We ran LDA on the niobium tungsten molybdenum sulfide Nb₂WMoS₈ (space group Cm) (ε_[001] = -3%, uniaxial) and found that its strain-induced change in total energy is 10.26 meV atom⁻¹ and its tension-positive uniaxial stress is -6.366 GPa.
When Li₄NH (space group I4₁/a) ((100) in-plane biaxial strain of +2%, no out-of-plane cell relaxation) is calculated with revPBE+D3(BJ), the electron band mass is 0.62 m0.
We ran LDA on Zr2S3Te (space group P3m1) (+1.5% biaxial strain in the (0001) plane) and found that its density of states N(E) averaged over approximately EF ± 0.2 eV is 0.415 states/eV per atom.
We ran PBE on Ta3Ge2Si4 (space group C2) (+1% uniaxial strain along [100]) and found that its average volume per atom is 15.3 Å³ per atom.
We ran r2SCAN on the sodium lithium bromide Na₄LiBr₅ (space group I4/mmm) and found that its C13 is 11.02 GPa, its C33 is 48.12 GPa and its C44 is 11.96 GPa.
When the aluminum niobium telluride AlNbTe₄ (space group I222) (strained +4.5% in shear between [010] and [001]) is calculated with B3PW91, the theoretical VBM–CBM gap is 1.43 eV.
We ran MACE-MPA-0 (machine-learned potential) on the niobium phosphide NbP (space group P6̄m2) and found that its modulus of rigidity (Hill average) is 115.6 GPa, its E_VRH is 290.6 GPa, its C11 is 304.1 GPa, its C12 is 125.9 GPa, its C13 is 134.4 GPa and its C33 is 419.0 GPa.
We ran MACE-MPA-0+D3(BJ) (machine-learned potential) on α-CuInSe₂ (ε_[001] = -3%, uniaxial) and found that its softest optical mode frequency at q = 0 (negative if unstable) is 51.36 cm^-1.
We ran PBEsol on ZrSi2Ge3 (space group P3m1) and found that its E_form is 0.20 eV atom⁻¹.
We ran PBEsol on the beryllium zinc sulfide BeZnS₂ (space group R3m) (+1% equibiaxial strain in (0001)) and found that its (0001) out-of-plane strain is -0.527 %.
We ran MACE-MPA-0 (machine-learned potential) on the yttrium palladium aluminum oxide YPdAlO₄ (space group I4mm) (remark: without LO-TO splitting) and found that its ω_max(Γ) is 726 cm^-1.
We ran GW (G0W0@PBEsol) on BaZrO3 (space group I4/mcm) (-1.5% uniaxial strain along [001]) and found that its theoretical VBM–CBM gap is 4.75 eV. In the lab, BaZrO3 (Pm-3m) shows an optical gap of 4.76 eV (assuming an indirect gap, at an unstated temperature, from a Tauc plot of transmission, on a single crystal).
We ran MS2 on Ga2AlAs3 (space group Cm) and found that its hole effective mass mh* harmonically averaged over directions is 0.167 m0.
When the indium aluminum nitride In₃Al₅N₈ (space group P3m1) (strained +1.5% in shear between [11̄00] and [0001]) is calculated with PET-OMat-S (machine-learned potential), the strain-induced change in total energy is 0.652 meV atom⁻¹ and the shear stress component is 1.082 GPa.
When 1T-RhTe2 (space group P-3m1) (+2.4% biaxial strain in the (0001) plane, other dimensions held) is calculated with PET-MAD-S 1.6 (machine-learned potential) (remark: without LO-TO splitting), the ω_max(Γ) is 172 cm^-1.
When CoIrNi2Si4 (space group Pm) is calculated with SevenNet-l3i5 (machine-learned potential), the average volume per atom is 12.7 Å³ per atom.
We ran PBE+U on Rb₂CoC₂O₆ (space group Fdd2) and found that its magnetic moment is 0.00 Bohr magnetons per atom.
We ran PBEsol on the hafnium iron hydride HfFeH₂ (space group Cmmm) (remark: doubtful) and found that its density is 11.79 g/cm³, its average nearest-neighbor distance ⟨dNN⟩ is 1.886 angstrom, its a-axis lattice constant is 6.325 angstrom, its lattice parameter b is 7.170 angstrom, its c lattice constant is 2.937 angstrom and its average distance from the Hf site to its 7 nearest neighbors is 2.142 angstrom.
We ran PET-OMat-S (machine-learned potential) on HfNiSn half-Heusler and found that its bulk modulus B is 132 GPa.
We ran PBE on PbMgO2 (space group P4/nmm) and found that its C13 is 11.69 GPa, its C33 is 30.56 GPa, its C44 is 6.31 GPa and its Poisson's ratio (Voigt–Reuss–Hill average) is 0.242.
When the calcium manganese nitride Ca₂Mn₂N (space group P4/mmm) is calculated with AM05, the density of states N(E) averaged over approximately EF ± 0.4 eV is 0.907 states/eV per atom and the largest atomic spin magnetic moment is 4.176 μ_B.
We ran r2SCAN on Ta₂Nb₂AsP₃ (space group C2) (ε_[100] = +1%, uniaxial) and found that its average volume per atom is 16.3 Å³ per atom.
We ran HSE06 on a 2D slab of gallium sulfide GaS and found that its theoretical VBM–CBM gap is 3.28 eV.
We ran PBEsol on CuGaCd intermetallic (space group Pmmm) (-2.25% equibiaxial strain in (001)) and found that its average volume per atom is 17.0 Å³ per atom.
When Ga₅AsSb₄ (space group R3m) is calculated with PET-MAD-S 1.6 (machine-learned potential), the bulk modulus B is 52 GPa.
When InGaP2 (space group P-4m2) is calculated with r2SCAN, the speed of sound (shear waves, polycrystal) is 3.114 km s⁻¹ and the Debye characteristic temperature from elastic data is 362.7 K.
When SnSi₃O₈ (space group Cmmm) (lattice parameters set to GeSi₃O₈ values) is calculated with PBE, the hole effective mass mh* harmonically averaged over directions is 1.323 m0.
We ran PBEsol on D8m W₅Si₃ (uniaxially strained by +2% along [001], zero transverse strain) and found that its density of states N(E) averaged over approximately EF ± 0.4 eV is 0.584 states/eV per atom, its strain-induced change in total energy is 7.211 meV atom⁻¹ and its tension-positive uniaxial stress is 7.900 GPa.
When SiGe3 (space group P3m1) is calculated with PBE, the density is 4.449 g/cm³, the average nearest-neighbor distance ⟨dNN⟩ is 2.450 angstrom, the a-axis lattice constant is 4.005 angstrom, the c lattice constant is 6.610 angstrom and the average distance from the Si site to its 4 nearest neighbors is 2.445 angstrom.
When Mo₄SSe₅Te₂ (space group P3m1) (P3m1 configuration, 15% heteroatomic pairs) is calculated with PBE0@PBE, the theoretical lowest direct bandgap is 1.840 eV.
When A15 Nb₃Pt (+2% equibiaxial strain in (001)) is calculated with PBE, the theoretical VBM–CBM gap is 0.00 eV. In experiments on unstrained Nb3Pt (A15, Pm-3n), the band gap is 0 eV (a metal, no gap).
When AgNiAl₂ intermetallic (space group P6̄m2) is calculated with r2SCAN (remark: doubtful), the density of states N(E) averaged over approximately EF ± 0.2 eV is 0.341 states/eV per atom.